{"compound": "K3CuO2", "space_group": "Ibam", "method": "DFT (r2SCAN)", "formation enthalpy [eV atom⁻¹]": -1.10}
{"compound": "rhombohedral bismuth", "system": "(11-20) in-plane biaxial strain of -0.8%", "method": "hybrid DFT (HSE06)", "volume [Å3/atom]": 35.6, "observed": "unstrained Bi (R-3m): volume 35.38 Å³/atom (diffraction)"}
{"compound": "AlB2-type hafnium diboride", "space_group": "P6/mmm", "system": "+3% uniaxial strain parallel to [11-20]", "method": "PET-OMAD-S (machine-learned potential)", "strain energy E_s [meV atom⁻¹]": 13.51, "tension-positive uniaxial stress [GPa]": 14.49}
{"compound": "Pd4Ni", "space_group": "I4/mmm", "method": "PBEsol+SOC", "magnetic moment per atom [μB per atom]": 0.40}
{"compound": "MgY3S", "space_group": "Pm-3m", "method": "hybrid DFT (HSE06)", "volume [Å3/atom]": 28.5}
{"compound": "copper thiophosphate", "space_group": "Pmn21", "system": "-1.5% equibiaxial strain in (010), other strain components zero", "method": "DFT-PBEsol", "remark": "without LO-TO splitting", "top zone-centre optical mode [cm-1]": 512, "observed": "unstrained Cu3PS4 (Pmn21): highest zone-centre phonon 539 cm⁻¹ (298 K, A' mode, IR and Raman)"}
{"compound": "Lu4S4TeSe", "space_group": "C2/m", "method": "HISS", "calculated energy band gap [eV]": 2.94}
{"compound": "Al4AsSe3", "space_group": "I4/mmm", "system": "constrained to the Al4AsS3 lattice", "method": "DFT (r2SCAN)", "⟨d_NN⟩ [Å]": 2.558, "avg. NN distance at the Se site (6 neighbors) [Å]": 2.595}
{"compound": "RuPt3", "space_group": "I4/mmm", "system": "constrained to the RuIr3 lattice", "method": "DFT (r2SCAN)", "density of states within about 0.2 eV of the Fermi energy [states/eV per atom]": 1.143, "⟨v_F⟩ [10⁵ m/s]": 4.093, "Drude plasma energy ħω_p averaged over directions [eV]": 6.828, "intraband plasma frequency ω_p (E ∥ ab) [eV]": 7.561, "intraband plasma frequency ω_p (E ∥ c) [eV]": 5.052, "⟨ρλ⟩ (orientational average) [10⁻¹⁶ Ω m²]": 5.639}
{"compound": "CaNi4O8", "space_group": "R-3m", "system": "-0.5% uniaxial strain along [0001]", "method": "DFT (r2SCAN)", "volume [Å3/atom]": 11.8}
{"compound": "LaTi2Ni", "space_group": "P4/mmm", "method": "hybrid DFT (HSE06)", "remark": "doubtful", "⟨v_F⟩ [10⁵ m/s]": 2.709}
{"compound": "W3VCN", "space_group": "Imm2", "system": "+3% equibiaxial strain in (010), other strain components zero", "method": "DFT (r2SCAN)", "density of states within about 0.2 eV of the Fermi energy [states/eV per atom]": 0.407, "strain energy E_s [meV atom⁻¹]": 48.75, "average in-plane stress (tensile positive) [GPa]": 20.48}
{"compound": "BaRhSiO6", "space_group": "P312", "method": "SevenNet-l3i5 (machine-learned potential)", "incompressibility [GPa]": 99}
{"compound": "Pb3Sn3Se2Te4", "space_group": "C2/m", "system": "-1.5% biaxial strain in the (010) plane", "method": "DFT (r2SCAN)", "volume [Å3/atom]": 31.3}
{"compound": "BaGa6", "space_group": "P4/mmm", "method": "PET-MAD-S 1.6 (machine-learned potential)", "Voigt–Reuss–Hill shear modulus [GPa]": 27.11, "Hill-averaged Young's modulus [GPa]": 68.77, "second-order elastic constant C11 [GPa]": 85.18, "second-order elastic constant C12 [GPa]": 22.47, "second-order elastic constant C13 [GPa]": 29.17, "second-order elastic constant C33 [GPa]": 120.8}
{"compound": "MgZn2O3", "space_group": "I4/mmm", "system": "+2.25% equibiaxial strain in (001), other strain components zero", "method": "PET-MAD-S 1.6 (machine-learned potential)", "strain energy E_s [meV atom⁻¹]": 11.04, "average in-plane stress (tensile positive) [GPa]": 7.659}
{"compound": "Sr2RuZnO6", "space_group": "C2/m", "method": "DFT (r2SCAN)", "lattice constant a [Å]": 9.628, "lattice parameter b [Å]": 5.554, "cell parameter along the c axis [Å]": 5.620, "crystal density [g cm⁻³]": 5.944, "⟨d_NN⟩ [Å]": 2.050, "cell angle beta (conventional cell) [deg]": 125.5}
{"compound": "MgWS4", "space_group": "P2/c", "method": "PET-OMAD-S (machine-learned potential)", "volume [Å3/atom]": 20.0}
{"compound": "GaAlN2", "space_group": "R3m", "system": "at 6 GPa", "method": "DFT (LDA)", "calculated energy band gap [eV]": 3.18}
{"compound": "CCl2F2", "space_group": "Fdd2", "system": "at 3 GPa", "method": "rVV10", "remark": "without LO-TO splitting", "top zone-centre optical mode [cm-1]": 1027}
{"compound": "Cu2InAlO4", "space_group": "C2/m", "method": "DFT-PBEsol", "incompressibility [GPa]": 153}
{"compound": "Ta2NbIr", "space_group": "Fm-3m", "method": "DFT (r2SCAN)", "formation enthalpy [eV atom⁻¹]": -0.44}
{"compound": "RuIr2Cu", "space_group": "P4/mmm", "method": "rev-vdW-DF2", "density of states within about 0.2 eV of the Fermi energy [states/eV per atom]": 0.807, "⟨v_F⟩ [10⁵ m/s]": 4.850}
{"compound": "WMoRh2", "space_group": "I4/mmm", "method": "DFT-PBEsol", "⟨ρλ⟩ (orientational average) [10⁻¹⁶ Ω m²]": 7.530, "(ρλ)_ab [10⁻¹⁶ Ω m²]": 7.339, "ρ_0λ along c [10⁻¹⁶ Ω m²]": 7.942, "Poisson's ratio (Voigt–Reuss–Hill average)": 0.272, "longitudinal sound velocity v_l (polycrystalline) [km s⁻¹]": 6.155, "transverse sound velocity v_t of the polycrystalline aggregate [km s⁻¹]": 3.443}
{"compound": "VTiGe4", "space_group": "C2/m", "method": "DFT-PBEsol", "Θ_D (elastic) [K]": 476.6}
{"compound": "Ga2AlP3", "space_group": "I-4m2", "method": "hybrid DFT (HSE06)", "calculated energy band gap [eV]": 2.30}
{"compound": "strontium aluminate", "space_group": "C2", "system": "(010) in-plane biaxial strain of -1.5%", "method": "HSE06+BSE", "refractive index at 589 nm including excitonic effects": 1.762, "observed": "unstrained SrAl2O4 (P21): refractive index 1.663 (at 589 nm, greatest principal value)"}
{"compound": "BaScLiSSe2", "space_group": "Cmcm", "system": "(100) in-plane biaxial strain of -1%", "method": "DFT (r2SCAN)", "lowest zone-center optical phonon frequency (negative if imaginary) [cm-1]": 66.64, "average electronic part of the relative permittivity": 6.300, "direction-averaged n(0)": 2.510}
{"compound": "Ti3S3Se2Te", "space_group": "R3", "method": "r²SCAN+D3(BJ)", "lattice constant a [Å]": 6.063, "cell parameter along the c axis [Å]": 18.23, "crystal density [g cm⁻³]": 4.510, "⟨d_NN⟩ [Å]": 2.475, "distance from selenium to the closest atom in its first coordination shell [Å]": 2.566, "maximum distance from Se to its first-shell neighbors [Å]": 2.566}
{"compound": "PtAg", "space_group": "Fddd", "method": "DFT-PBEsol", "volume [Å3/atom]": 15.7}
{"compound": "La2Fe2Al2C", "space_group": "C2/m", "method": "HSE12s", "density of states within about 0.2 eV of the Fermi energy [states/eV per atom]": 0.287, "Voigt–Reuss–Hill shear modulus [GPa]": 46.38, "Hill-averaged Young's modulus [GPa]": 115.0, "Poisson's ratio (Voigt–Reuss–Hill average)": 0.240, "longitudinal sound velocity v_l (polycrystalline) [km s⁻¹]": 4.893, "transverse sound velocity v_t of the polycrystalline aggregate [km s⁻¹]": 2.862}
{"compound": "Ba2Ag3In", "space_group": "Cm", "method": "DFT-PBEsol", "lowest zone-center optical phonon frequency (negative if imaginary) [cm-1]": 60.07, "electron-phonon mass enhancement parameter λ": 0.288, "electronic mean free path ℓ at 300 K [nm]": 5.882}